Calculated properties

Experimentally, bulk UAsS (P4/nmm) has a band gap of 0 eV (a metal, no gap).
Q: What does HSE06 give for the (100) surface of UAsS (space group I4/mmm) (5.7 Å film)?
A: The calculated band gap is 0.00 eV.

Task: estimate the r2SCAN result for the (110) surface of La4Sc (space group I4/mmm) (5.1 Å film).
Answer: surface energy 0.78 J/m²

Q: What does r2SCAN give for a neutral tin vacancy defect in cubic Au4SnSr (space group F-43m) (periodic cell with 24 atoms)?
A: The mean outward shift of the defect site's first shell of neighbours is -0.019 Å and the largest shift of a host atom is 0.135 Å.

Task: estimate the rVV10 result for orthorhombic MoNb2S8Zr (space group Imm2).
Answer: spin polarisation near the Fermi level -6.90 % and largest spin moment on one atom 0.382 μB

Task: estimate the PBEsol result for rhombohedral Al2Mo4TaW (space group R-3m).
Answer: lowest optical phonon at the zone centre (negative if imaginary) 93.07 cm⁻¹

Task: estimate the HSEsol result for an isolated sheet of rhombohedral AcBrFI (space group R3m) (1 ML) (remark: doubtful).
Answer: ionization potential 7.38 eV

Q: What does PBEsol give for Pd4NiPt4 (space group I4/mmm)?
A: The elastic constant C13 is 205.1 GPa, the elastic constant C33 is 295.1 GPa, the elastic constant C44 is 93.17 GPa, the highest zone-centre vibration of the computed cell is 202.0 cm⁻¹, the largest spin moment on one atom is 0.829 μB and the energy of mixing from Pd4Ni5 and Pd4Pt5 in the I4/mmm structure is -8.204 meV/atom.

Q: What does PBEsol give for a neutral scandium vacancy defect (site 2 of 3) in orthorhombic BiSb4Sc5 (space group Immm) (30-atom cell, chemical potentials of the pure elements)?
A: The defect formation energy is 3.80 eV.

Q: What does PBEsol give for NbW4Mo5 (space group P4/mmm)?
A: The calculated band gap is 0.00 eV.

Q: What does PBEsol give for Y2Sc2In2O (space group I4/mmm) (remark: doubtful: it relaxed to a cell whose proportions differ from the given one's by over 8%)?
A: The density of states within about 0.4 eV of the Fermi level is 0.574 states/eV per atom.

Q: What does mBEEF give for a neutral nitrogen vacancy defect (site 4 of 7) in monoclinic HfN7Nb2Zr4 (space group Cm) (42-atom cell, chemical potentials of the pure elements) (remark: doubtful: it includes the strain energy of another functional's geometry)?
A: The defect formation energy is 2.17 eV.

Q: What does PET-OMAD-S (machine-learned potential) give for hexagonal BiC2GeHf4 (space group P-6m2)?
A: The lowest optical phonon at the zone centre (negative if imaginary) is 50.35 cm⁻¹.

Task: estimate the HSE12 result for NbO-type tungsten mononitride.
Answer: density of states within about 0.4 eV of the Fermi level 0.192 states/eV per atom

Q: What does HSE06 give for a (100) slab of orthorhombic InS2Se2Ta2 (space group Imm2) (slab thickness = 6.8 Å) (remark: doubtful: it includes the strain energy of another functional's geometry)?
A: The surface energy is 0.88 J/m².

Q: What does PBEsol give for a (001) slab of monoclinic MoTi4 (space group P2_1/m) (slab thickness = 8.0 Å)?
A: The density of states within about 0.2 eV of the Fermi level is 1.788 states/eV per atom.

Task: estimate the r2SCAN result for titanium substituting for hafnium in Heusler AlHfNi2 (1 of 8 replaced).
Answer: density of states within about 0.4 eV of the Fermi level 0.648 states/eV per atom

Q: What does MEAM (force field) give for a (100) slab of tetragonal MnNi3 (space group I4/mmm) (slab thickness = 5.3 Å)?
A: The surface energy is 1.90 J/m².

Q: What does r2SCAN give for a neutral Sr vacancy in SrInP (space group P3m1) (27-atom cell)?
A: The calculated widest gap near the Fermi level is 0.663 eV and the calculated gap between filled and empty levels is 0.000 eV.

Q: What does r2SCAN give for CsZn2BO3Cl2 (space group R32)?
A: The calculated widest gap near the Fermi level is 4.401 eV and the calculated gap between filled and empty levels is 4.401 eV.

Task: estimate the HSEsol result for a (010) slab of triclinic Si4TiZr (space group P-1) (slab thickness = 5.0 Å).
Answer: calculated band gap 0.00 eV

Q: What does HSEsol give for the (110) surface of Sr4Cu2Al3 (space group C2/m) (15.5 Å film)?
A: The density of states within about 0.2 eV of the Fermi level is 0.559 states/eV per atom.

Task: estimate the r2SCAN result for a neutral nitrogen vacancy defect (site 2 of 2) in monoclinic Ga3N6Sc2Y (space group C2/m) (periodic cell with 36 atoms).
Answer: mean outward shift of the defect site's first shell of neighbours 0.046 Å and largest shift of a host atom 0.107 Å

Task: estimate the r2SCAN result for tungsten substituting for molybdenum in rhombohedral F6InMo (space group R-3) (1 of 4 replaced) (remark: doubtful: it relaxed to a cell whose proportions differ from the given one's by over 8%).
Answer: net spin moment of the cell 6 μB and largest spin moment on one atom 1.997 μB

Q: What does PBEsol+SOC give for rhenium substituting for copper in cubic copper(I) tetracyanoborate (space group P-43m) (1 of 4 replaced)?
A: The net spin moment of the cell is 2.097 μB, the largest spin moment on one atom is 0.942 μB and the largest orbital moment on one atom, in size is 0.378 μB.

Q: What does HSE06 give for a (010) slab of orthorhombic zinc tin nitride (space group Pna2_1) (slab thickness = 10.1 Å)?
A: The electron affinity is 4.63 eV.

Q: What does r²SCAN-L give for a neutral tungsten vacancy defect (site 3 of 3) in trigonal NbS6Se2W3 (space group P3m1) (periodic cell with 48 atoms)?
A: The density of states within about 0.4 eV of the Fermi level is 0.367 states/eV per atom.

Q: What does HSE06 give for Pb substituting for As in SrRh2As2 (space group I4/mmm) (1 in 10)?
A: The density of states within about 0.4 eV of the Fermi level is 0.401 states/eV per atom.

Task: estimate the BLYP+U+SOC result for orthorhombic EuSi2Zn2 (space group Fmmm).
Answer: density of states within about 0.4 eV of the Fermi level 0.249 states/eV per atom, largest spin moment on one atom 6.689 μB and largest orbital moment on one atom, in size 0.039 μB

Q: What does HSE06 give for KBS2 (space group R-3c)?
A: The energy of formation is -0.95 eV per atom.

Task: estimate the r2SCAN result for zinc substituting for tin in cubic IrSn2 (space group Fm-3m) (1 of 16 replaced).
Answer: density of states within about 0.4 eV of the Fermi level 0.435 states/eV per atom

Task: estimate the TM result for zinc substituting for platinum (site 1 of 4) in tetragonal Mg2Pt9Zr (space group P4/mmm) (1 of 18 replaced).
Answer: density of states within about 0.4 eV of the Fermi level 0.598 states/eV per atom

Task: estimate the HSE12s result for orthorhombic Au4GaHf (space group Cmmm).
Answer: calculated band gap 0.00 eV